Task: estimate the WC result for TaWMo2C4 (P-6m2).
Answer: volume per atom 12.1 Å3/atom

Q: What does rigid-ion Morse (force field) give for the magnesium zinc oxide MgZnO2 (P4/mmm, no. 123) (-0.75% equibiaxial strain in (100))?
A: The volume per atom is 9.2 Å3/atom.

Q: What does PET-OMAD-S (machine-learned potential) give for NaNb4O5F (P4/mmm) (+1% biaxial strain in the (001) plane)?
A: The volume per atom is 13.0 Å3/atom.

Q: What does PBE+U give for the lithium ruthenium cobalt oxide LiRu4Co3O12 (Im-3, no. 204)?
A: The volume per atom is 10.4 Å3/atom.

Task: estimate the SevenNet-0 (machine-learned potential) result for the potassium lithium manganese oxide KLiMn3O6 (C2, no. 5) (at p = 4 GPa).
Answer: volume per atom 11.9 Å3/atom

Task: estimate the rigid-ion Morse (force field) result for the titanium tin oxide Ti3SnO8 (C2/m, no. 12) (+1.2% equibiaxial strain in (001)).
Answer: volume per atom 11.0 Å3/atom

Q: What does PBE give for the Ag-In-Bi compound AgInBi2 (Immm, no. 71)?
A: The volume per atom is 28.7 Å3/atom.

Q: What does PBEsol give for B1 LaS?
A: The volume per atom is 24.4 Å3/atom.
Experimentally, LaS (Fm-3m) has a volume of 25.08 Å³/atom (diffraction).

Q: What does SevenNet-0 (machine-learned potential) give for the Mn-Fe compound MnFe2 (P-3m1, no. 164)?
A: The volume per atom is 11.3 Å3/atom.

Task: estimate the revPBE result for the Ti-W compound TiW (Cmmm, no. 65) (+1% equibiaxial strain in (001)).
Answer: volume per atom 16.6 Å3/atom

Task: estimate the PET-OMat-S (machine-learned potential) result for the hafnium titanium vanadium oxide Hf2TiVO8 (C2/m, no. 12) (-2.4% equibiaxial strain in (001)).
Answer: volume per atom 11.4 Å3/atom

Task: estimate the rev-vdW-DF2 result for GaB3N2P2 (P-6m2, no. 187).
Answer: volume per atom 13.8 Å3/atom

Task: estimate the Stillinger-Weber (force field) result for zinc-blende HgSe (F-43m, no. 216) (+4.5% equibiaxial strain in (001)).
Answer: volume per atom 29.1 Å3/atom
In experiments on unstrained HgSe (F-43m), the volume is 28.15 Å³/atom (diffraction).

Q: What does PBE+D3(BJ) give for rock-salt InTe (-2.4% equibiaxial strain in (001))?
A: The volume per atom is 28.6 Å3/atom.
Experimentally, unstrained InTe (Fm-3m) has a volume of 29.22 Å³/atom (diffraction).

Q: What does optB88-vdW give for GaB5N3P3 (P-6m2)?
A: The volume per atom is 13.5 Å3/atom.

Q: What does r2SCAN give for LaTiO2S (P4/mmm, no. 123)?
A: The volume per atom is 15.2 Å3/atom.

Task: estimate the PBE+D3(BJ) result for Pt3S2Se4 (C2/m, no. 12) (-0.8% equibiaxial strain in (001)).
Answer: volume per atom 19.0 Å3/atom

Task: estimate the r2SCAN result for the aluminum hafnium zirconium carbide Al4HfZrC5 (R3m, no. 160) (-0.75% equibiaxial strain in (0001)).
Answer: volume per atom 11.7 Å3/atom

Task: estimate the vdW-DF2 result for Sb2I2F11 (C2, no. 5).
Answer: volume per atom 19.1 Å3/atom

Task: estimate the PBEsol result for TaSiC2 (P3m1, no. 156) (at p = 3 GPa).
Answer: volume per atom 12.0 Å3/atom

Task: estimate the PBE+D3(BJ) result for Ga2SeS (P3m1, no. 156).
Answer: volume per atom 23.1 Å3/atom

Task: estimate the MACE-MPA-0 (machine-learned potential) result for Sr3Ru2O7 (I4/mmm) (-1.2% uniaxial strain along [001]).
Answer: volume per atom 13.5 Å3/atom
As measured, unstrained Sr3Ru2O7 (I4/mmm) has a volume of 12.96 Å³/atom (diffraction).

Task: estimate the PBEsol result for the indium gallium yttrium nitride In2GaYN4 (I-4, no. 82).
Answer: volume per atom 14.9 Å3/atom

Q: What does PBEsol give for HfZrVGeO8 (I-4, no. 82)?
A: The volume per atom is 10.3 Å3/atom.

Task: estimate the rev-vdW-DF2 result for SI (Aea2, no. 41).
Answer: volume per atom 31.6 Å3/atom

Task: estimate the PBE result for clinopyroxene MgGeO3 (C2/c).
Answer: volume per atom 11.4 Å3/atom
Experiment gives MgGeO3 (C2/c) a volume of 10.88 Å³/atom (293 K, diffraction).

Q: What does PBE give for SnGe3O8 (C2/m, no. 12) (+0.5% equibiaxial strain in (001))?
A: The volume per atom is 10.5 Å3/atom.

Task: estimate the LDA result for rock-salt PbSe.
Answer: volume per atom 27.0 Å3/atom
As measured, PbSe (Fm-3m) has a volume of 28.45 Å³/atom (120 K, diffraction).

Q: What does PET-MAD-S 1.6 (machine-learned potential) give for rock-salt AgCl (Fm-3m, no. 225)?
A: The volume per atom is 21.5 Å3/atom.
Experimentally, it has a volume of 21.33 Å³/atom (diffraction).

Task: estimate the r2SCAN result for HfTiCSi (R3m, no. 160) (+1.5% equibiaxial strain in (0001)).
Answer: volume per atom 14.5 Å3/atom

Q: What does r2SCAN+D3(BJ) give for 1T-IrTe2 (+1.5% equibiaxial strain in (11-20))?
A: The volume per atom is 24.7 Å3/atom.
Experimentally, unstrained IrTe2 (C2) has a volume of 23.77 Å³/atom (100 K, diffraction).

Q: What does revPBE give for L12-ordered Fe3Au?
A: The volume per atom is 13.8 Å3/atom.